Calculated properties

| crystal | space group | system | method | remark | result | experiment |
|---|---|---|---|---|---|---|
| Al6NP4As | No. 156 | - | GW (G₀W₀@HSE06) | - | theoretical minimum direct band gap 1.502 eV | - |
| AlGa7S8 | No. 156 | - | DD-RSH-CAM | - | theoretical minimum direct band gap 3.204 eV | - |
| HfPt2Se5Te | P3m1 | +1.5% biaxial strain in the (0001) plane, other dimensions held | r2SCAN | doubtful: the gap is so narrow that the bands may be crossed or inverted | theoretical minimum direct band gap 0.800 eV | - |
| BaZrO3 (barium zirconate) | No. 140 | +6.75% shear deformation between [100] and [001] | HSE06 | - | theoretical minimum direct band gap 4.576 eV; median energy of optical excitations 9.861 eV | unstrained BaZrO3 (cubic perovskite, Pm-3m): smallest direct gap 4.86 eV (UV-visible transmittance) |
| C10H10Fe | No. 14 | at p = 1 GPa | PBEsol | - | theoretical minimum direct band gap 2.638 eV | - |
| Ag2HfS2Se | C2/m | -1% uniaxial strain along [010] | mTASK | - | theoretical minimum direct band gap 1.981 eV | - |
| HgZnCdMgTe4 | No. 25 | - | DD-RSH-CAM | - | theoretical minimum direct band gap 1.633 eV | - |
| GaBi3S3Te3 | No. 6 | +2.4% (001) biaxial strain | evGW0@r2SCAN | - | theoretical minimum direct band gap 1.247 eV; median energy of optical excitations 3.551 eV | - |
| SeO3 | P-421c | at 2 GPa | HSE06+D3(BJ) | - | theoretical minimum direct band gap 4.304 eV | - |
| ScLa5As6 | No. 12 | lattice parameters set to La5ScSb6 values | HSE06 | - | theoretical minimum direct band gap 0.979 eV | - |
| RbPbCl3 (rubidium lead trichloride) | No. 140 | - | HSE06 | - | theoretical minimum direct band gap 3.164 eV; total-energy difference E − E_R-3c 1.09 meV atom⁻¹ | - |
| PtTi3S8 | No. 166 | at p = 3 GPa | HSE12s | - | theoretical minimum direct band gap 0.666 eV | - |
| Sr4N2FI | No. 166 | - | HSE06 | - | theoretical minimum direct band gap 2.701 eV | - |
| CsCl-type magnesium oxide | - | at p = 16 GPa | HSE06 | - | theoretical minimum direct band gap 6.388 eV; mh* (harmonic average over directions) 1.008 m₀ | MgO (Fm-3m) at ambient pressure: band gap 7.7 eV (direct, optical) |
| Sr2SeI2 | No. 164 | lattice parameters set to Sr2TeI2 values | HSE06+D3(BJ) | - | theoretical minimum direct band gap 4.106 eV; median energy of optical excitations 7.546 eV | - |
| N (nitrogen) | No. 12 | at p = 1.5 GPa | GLLB-SC | - | theoretical minimum direct band gap 11.10 eV | N2 (Pa-3): optical gap 8.5 eV (film, 6 K, VUV absorption) |
| ScHSSe | No. 36 | +1% (010) biaxial strain | HSEsol | - | theoretical minimum direct band gap 2.478 eV; median energy of optical excitations 6.000 eV | - |
| YBi2S4Cl | No. 12 | at p = 0.5 GPa | SCAN | - | theoretical minimum direct band gap 2.187 eV | - |
| HgZn3SSe3 | Cm | -1.2% biaxial strain in the (001) plane | HSE06 | - | theoretical minimum direct band gap 1.581 eV | - |
| Pt2SnHfS8 | No. 10 | - | HSE06 | - | theoretical minimum direct band gap 1.409 eV | - |
| Hg2AuAg3O8 | No. 2 | +1% [100] uniaxial strain | HSE06 | - | theoretical minimum direct band gap 2.017 eV; elastic strain energy 0.309 meV atom⁻¹; axial stress under uniaxial loading (tensile positive) 0.927 GPa | - |
| CuCNTe | No. 186 | - | HSE06 | - | theoretical minimum direct band gap 2.416 eV; median energy of optical excitations 5.873 eV | - |
| Bi2O2Se | I4/mmm | +2.25% shear strain between [001] and [100] | LAK | - | theoretical minimum direct band gap 1.737 eV | - |
| R-niobium pentoxide | - | - | GLLB-SC | - | theoretical minimum direct band gap 5.267 eV | Nb2O5 (orthorhombic, Pbam): band gap 3.5 eV |
| InBPSb | P3m1 | - | QSGW | - | theoretical minimum direct band gap 1.332 eV | - |
| BiMgRbCl6 | No. 149 | at p = 4.5 GPa | r2SCAN0 | - | theoretical minimum direct band gap 5.901 eV; median energy of optical excitations 11.18 eV | - |
| PtSn2Se6 | No. 12 | - | HSE06 | - | theoretical minimum direct band gap 1.619 eV | - |
| GaCuSiTe4 | No. 82 | - | WC | - | theoretical minimum direct band gap 1.197 eV | - |
| Mg8SSe7 | No. 156 | -3% (0001) biaxial strain | revPBE0 | - | theoretical minimum direct band gap 4.480 eV | - |
| C10H6Cl2N2S2 | No. 2 | at p = 2 GPa | MGGAC | - | theoretical minimum direct band gap 2.919 eV | - |
| scheelite-type yttrium orthovanadate | - | -4.5% [001] uniaxial strain, lateral dimensions fixed | HSE06 | - | theoretical minimum direct band gap 4.490 eV; elastic strain energy 18.98 meV atom⁻¹; axial stress under uniaxial loading (tensile positive) -11.71 GPa | unstrained YVO4 (I41/amd): optical gap 3.7 eV (powder, 295 K, inflection point of the photoluminescence excitation edge) |
| MoS3 (molybdenum trisulfide) | No. 62 | -1.2% (001) biaxial strain | r2SCAN | - | theoretical minimum direct band gap 1.236 eV | - |